Computed values

Within DFT (r2SCAN), Zr5Cu3 (space group P4/mmm) (+1.5% biaxial strain in the (001) plane, other dimensions held) is found to have a near-Fermi-level density of states (DOS, window half-width ≈ 0.2 eV) of 0.840 states/eV per atom, a strain energy of 6.060 meV per atom and an average in-plane stress (tensile positive) of 3.486 GPa.

Co3 Ni2 (space group I4/mmm) was studied in DFT (PBEsol), where its near-Fermi-level density of states (DOS, window half-width ≈ 0.2 eV) equals 1.061 states/eV per atom, its spin polarization P close to the Fermi level equals -71.36 % and its maximum local spin moment equals 1.657 Bohr magnetons.

Within AM05, Ag1 Cu3 Ru2 (space group Amm2) (+1.5% uniaxial strain along [001]) is found to have a near-Fermi-level density of states (DOS, window half-width ≈ 0.2 eV) of 1.137 states/eV per atom, a strain energy of 1.461 meV per atom and a uniaxial stress (+ tensile, − compressive) of 2.353 GPa.

Within MS-B86bl, ZnHg2SSe2 (space group P3m1) (at 1.5 GPa) is found to have a near-Fermi-level density of states (DOS, window half-width ≈ 0.2 eV) of 0.425 states/eV per atom.

Within DFT (r2SCAN), Ag2 Bi1 Pd5 (space group I4/mmm) is found to have a near-Fermi-level density of states (DOS, window half-width ≈ 0.2 eV) of 0.435 states/eV per atom.

Cr2 N5 Ti1 W2 (space group P3m1) (+2% biaxial strain in the (0001) plane) was studied in DFT (PBEsol), where its near-Fermi-level density of states (DOS, window half-width ≈ 0.2 eV) equals 0.578 states/eV per atom, its spin polarization P close to the Fermi level equals 31.21 %, its strain energy equals 13.67 meV per atom and its average in-plane stress (tensile positive) equals 12.94 GPa.

BaLa4Y4 (space group I4/mmm) (on the lattice of BaEu4Y4) was studied in hybrid DFT (HSE06), where its near-Fermi-level density of states (DOS, window half-width ≈ 0.2 eV) equals 1.495 states/eV per atom.

Cd4PbTe5 (space group R-3m) was studied in mBEEF (remark: doubtful), where its near-Fermi-level density of states (DOS, window half-width ≈ 0.2 eV) equals 0.272 states/eV per atom.

Within DFT (LDA), Co1 Ge2 Pd1 Si2 (space group R-3m) (on the lattice of RuPdGe2Si2) is found to have a near-Fermi-level density of states (DOS, window half-width ≈ 0.2 eV) of 0.338 states/eV per atom.

C3 Cr1 Nb1 Ti2 (space group Cm) was studied in DFT (r2SCAN) (remark: doubtful: a missing or small moment may come from starting with too little spin, or none), where its near-Fermi-level density of states (DOS, window half-width ≈ 0.2 eV) equals 0.500 states/eV per atom.

MgTaAu6 (space group P4/mmm) (+2.4% biaxial strain in the (100) plane) was studied in DFT (PBEsol), where its near-Fermi-level density of states (DOS, window half-width ≈ 0.2 eV) equals 0.571 states/eV per atom, its strain energy equals 2.737 meV per atom and its average in-plane stress (tensile positive) equals 1.572 GPa.

Within GFN1-xTB (tight binding), C5 Ge4 W1 (space group R3m) is found to have a near-Fermi-level density of states (DOS, window half-width ≈ 0.2 eV) of 0.090 states/eV per atom.

Within DFT (r2SCAN), hexagonal tantalum diboride (on the lattice of MoB2) is found to have a near-Fermi-level density of states (DOS, window half-width ≈ 0.2 eV) of 0.306 states/eV per atom, a Fermi velocity averaged over the Fermi surface of 9.538 10⁵ m/s, a G_VRH of 221.7 GPa, a Young's modulus (Voigt–Reuss–Hill average) of 554.8 GPa, a C11 of 724.8 GPa and a C12 of 183.1 GPa. As measured, unstrained TaB2 (P6/mmm) has a shear modulus of 228 GPa (powder) and a Young's modulus of 550 GPa.

Within v2-sregTM, NbWO4 (space group Cmmm) is found to have a near-Fermi-level density of states (DOS, window half-width ≈ 0.2 eV) of 0.487 states/eV per atom.

Within DFT (LDA), Al3 Pd2 Y1 (space group P6/mmm) is found to have a near-Fermi-level density of states (DOS, window half-width ≈ 0.2 eV) of 0.425 states/eV per atom.

Ti2CoAl5 (space group P4/mmm) was studied in TASK (remark: doubtful: the run may have ended in a false, metastable or unconverged electronic or spin state), where its near-Fermi-level density of states (DOS, window half-width ≈ 0.2 eV) equals 0.444 states/eV per atom, its spin polarization P close to the Fermi level equals -33.24 % and its maximum local spin moment equals 1.384 Bohr magnetons.

Within r²SCAN+D3(BJ), Mo1 S2 Se2 Ta1 (space group P-6m2) (-0.8% biaxial strain in the (0001) plane) is found to have a near-Fermi-level density of states (DOS, window half-width ≈ 0.2 eV) of 0.456 states/eV per atom.

Within DFT (r2SCAN), Fe3 Ta2 V1 (space group R-3m) (spins parallel) is found to have a near-Fermi-level density of states (DOS, window half-width ≈ 0.2 eV) of 0.730 states/eV per atom, a spin polarization P close to the Fermi level of 19.92 % and a maximum local spin moment of 2.282 Bohr magnetons.

Al1 Ru3 Sn1 Y1 (space group P-6m2) was studied in MGGAC (remark: doubtful), where its near-Fermi-level density of states (DOS, window half-width ≈ 0.2 eV) equals 1.052 states/eV per atom.

B1 Ga3 N3 P1 (space group Cm) (at 9 GPa) was studied in MS2, where its near-Fermi-level density of states (DOS, window half-width ≈ 0.2 eV) equals 0.024 states/eV per atom.

Mn1 Pd6 Ta1 (space group P4/mmm) (at 10 GPa) was studied in r²SCAN+SOC, where its near-Fermi-level density of states (DOS, window half-width ≈ 0.2 eV) equals 0.292 states/eV per atom, its maximum local spin moment equals 4.144 Bohr magnetons and its maximum absolute local orbital moment equals 0.011 Bohr magnetons.

Ti3Se2Te4 (space group P-3m1) (on the lattice of Zr3Se2Te4) was studied in r²SCAN+D3(BJ), where its near-Fermi-level density of states (DOS, window half-width ≈ 0.2 eV) equals 0.491 states/eV per atom, its G_VRH equals 12.81 GPa, its Young's modulus (Voigt–Reuss–Hill average) equals 28.34 GPa, its C11 equals 59.71 GPa, its C12 equals 6.97 GPa and its C13 equals 2.07 GPa.

Within DFT (r2SCAN), NbMo2CrN2 (space group P4mm) (+3% biaxial strain in the (001) plane) (remark: doubtful) is found to have a near-Fermi-level density of states (DOS, window half-width ≈ 0.2 eV) of 0.505 states/eV per atom, a spin polarization P close to the Fermi level of 6.11 %, a maximum local spin moment of 2.989 Bohr magnetons, a strain energy of 27.67 meV per atom and an average in-plane stress (tensile positive) of 11.50 GPa.

Within PBEsol+SOC, Np (space group Pnma) is found to have a near-Fermi-level density of states (DOS, window half-width ≈ 0.2 eV) of 2.245 states/eV per atom.

Within AM05, Ga2 S1 Te1 (space group P4/mmm) is found to have a near-Fermi-level density of states (DOS, window half-width ≈ 0.2 eV) of 0.346 states/eV per atom.

Within vdW-DF2, La3Zn2N3P2 (space group I4/mmm) is found to have a near-Fermi-level density of states (DOS, window half-width ≈ 0.2 eV) of 0.435 states/eV per atom.

Within MS-B86bl, Ag1 Cu5 Ru2 (space group P3m1) (+3% uniaxial strain along [0001]) is found to have a near-Fermi-level density of states (DOS, window half-width ≈ 0.2 eV) of 0.751 states/eV per atom, a strain energy of 6.251 meV per atom and a uniaxial stress (+ tensile, − compressive) of 6.574 GPa.

Cd3 V1 (space group Pm-3m) (-1.5% uniaxial strain along [110], other dimensions held) was studied in DFT (r2SCAN) (remark: not the ground state), where its near-Fermi-level density of states (DOS, window half-width ≈ 0.2 eV) equals 0.636 states/eV per atom, its Fermi velocity averaged over the Fermi surface equals 4.879 10⁵ m/s, its spin polarization P close to the Fermi level equals 22.78 %, its maximum local spin moment equals 2.686 Bohr magnetons, its strain energy equals 1.534 meV per atom and its uniaxial stress (+ tensile, − compressive) equals -1.842 GPa.

Within DFT (PBEsol), Au1 Sn1 Sr2 (space group Amm2) (on the lattice of Sr2AuAl) is found to have a near-Fermi-level density of states (DOS, window half-width ≈ 0.2 eV) of 0.727 states/eV per atom, a Fermi velocity averaged over the Fermi surface of 3.560 10⁵ m/s, a G_VRH of 12.43 GPa, a Young's modulus (Voigt–Reuss–Hill average) of 34.06 GPa, a Poisson's ratio (Voigt–Reuss–Hill average) of 0.370 and a polycrystalline longitudinal sound velocity of 3.004 km s⁻¹.

Within TM, ZnNi3 (space group I4/mmm) is found to have a near-Fermi-level density of states (DOS, window half-width ≈ 0.2 eV) of 1.054 states/eV per atom, a Fermi velocity averaged over the Fermi surface of 2.242 10⁵ m/s, a spin polarization P close to the Fermi level of -63.98 % and a maximum local spin moment of 0.549 Bohr magnetons.

Within hybrid DFT (HSE06), CaMgCd2Al2 (space group P-3m1) (on the lattice of CaMgZn2Al2) is found to have a near-Fermi-level density of states (DOS, window half-width ≈ 0.2 eV) of 0.265 states/eV per atom.

Co2 Fe1 Zn1 (space group Fm-3m) was studied in vdW-DF2, where its near-Fermi-level density of states (DOS, window half-width ≈ 0.2 eV) equals 0.744 states/eV per atom, its Fermi velocity averaged over the Fermi surface equals 2.652 10⁵ m/s, its spin polarization P close to the Fermi level equals -50.96 % and its maximum local spin moment equals 2.658 Bohr magnetons.